1. InScBrI$_3$ [P1]: r²SCAN+rVV10 theoretical smallest direct gap 2.337 eV
2. Ca4Mg2As2BiSb [Cm], +0.5% uniaxial strain along [001]: DFT (PBEsol) theoretical smallest direct gap 0.954 eV
3. rhombohedral MoS$_2$: DD-r²SCANH theoretical smallest direct gap 2.300 eV
4. Ba$_4$Ca$_2$SnGeTe$_8$ [C2/m], shear strain of +4.5% between the [001] and [010] directions: HSE06 hybrid DFT theoretical smallest direct gap 2.098 eV
5. chalcopyrite-type ZnSiP$_2$, +0.8% (001) biaxial strain: r²SCAN50 theoretical smallest direct gap 4.003 eV [experiment: unstrained ZnSiP2 (I-42d): smallest direct gap 3.03 eV (80 K, thermoreflection)]
6. BTe [Fmm2]: HSEsol theoretical smallest direct gap 3.096 eV, median energy of the optical transitions 5.526 eV
7. 1T-Sc$_2$CCl$_2$: HSE06+D3(BJ) theoretical smallest direct gap 2.030 eV, hole mass (harmonic mean over directions) 0.957 m_e
8. CdI2-type SiS2 [P-3m1], +4.5% shear strain between [0001] and [1-100]: HSE06+D3 theoretical smallest direct gap 2.849 eV, energy relative to the unstrained cell 0.604 meV/atom, shear stress 0.213 GPa
9. In$_2$Al$_3$AsP$_4$ [R3m], +1.6% (0001) biaxial strain: DFT (PBEsol) theoretical smallest direct gap 1.052 eV
10. C$_{40}$H$_{24}$S$_2$ [P$\bar{1}$], under 3 GPa: r²SCAN-L theoretical smallest direct gap 0.576 eV [experiment: C40H24S2 (P-1): optical gap 1.81 eV (film, UV-vis absorption onset)]
11. Ba5SrTi4O14 [Amm2]: DFT-LDA theoretical smallest direct gap 1.841 eV
12. Cs$_2$Ag$_2$HfS$_4$ [C222]: GW (G0W0 from HSE06) theoretical smallest direct gap 4.090 eV
13. rock-salt CaO [Fm-3m], -2.4% uniaxial strain along [110]: r2SCAN meta-GGA theoretical smallest direct gap 4.495 eV [experiment: unstrained CaO (NaCl type, Fm-3m): smallest direct gap 6.88 eV (single crystal, 2 K, direct gap at X point)]
14. Pb$_4$SnSe$_2$Te$_3$ [Imm2], +1.5% (010) biaxial strain: HSE06 hybrid DFT theoretical smallest direct gap 0.840 eV, energy relative to the unstrained cell 3.042 meV/atom, mean in-plane stress, positive in tension 1.097 GPa
15. wolframite InTaO$_4$, -1% (001) biaxial strain: HSE06 hybrid DFT theoretical smallest direct gap 5.521 eV, energy relative to the unstrained cell 2.626 meV/atom, mean in-plane stress, positive in tension -3.200 GPa
16. SnGe$_2$SSe$_5$ [Cm]: HSE06+D3 theoretical smallest direct gap 1.368 eV
17. Ge$_4$SeTe$_3$ [Cm], -2.4% (001) biaxial strain: DFT-LDA theoretical smallest direct gap 0.534 eV
18. CaSnC$_2$O$_6$ [R$\bar{3}$], +1.5% (0001) biaxial strain: HSE06 hybrid DFT theoretical smallest direct gap 4.946 eV, energy relative to the unstrained cell 1.813 meV/atom, mean in-plane stress, positive in tension 1.629 GPa
19. N2O [Pnma], at 2 GPa: GAM theoretical smallest direct gap 5.928 eV
20. C$_8$H$_{26}$Al$_2$N$_4$ [P$\bar{1}$]: HSE06+D3 theoretical smallest direct gap 5.122 eV
21. C$_7$H$_6$N$_4$Se$_3$ [P$\bar{1}$], lattice parameters set to C$_7$H$_6$N$_4$S$_3$ values: r²SCAN+D4 theoretical smallest direct gap 1.564 eV
22. Cu$_2$O [Pn$\bar{3}$m], shear strain of +6.75% between the [110] and [001] directions: DD-r²SCANH theoretical smallest direct gap 1.725 eV [experiment: unstrained Cu2O (Pn-3m): band gap 2.17 eV (0 K, direct)]
23. NaBaHgBi [F$\bar{4}$3m], +1% (111) biaxial strain: HSE06 hybrid DFT theoretical smallest direct gap 1.047 eV, energy relative to the unstrained cell 0.613 meV/atom, mean in-plane stress, positive in tension 0.375 GPa
24. CuNCO [Cm], +3.6% uniaxial strain along [010], other dimensions held: TASK theoretical smallest direct gap 3.372 eV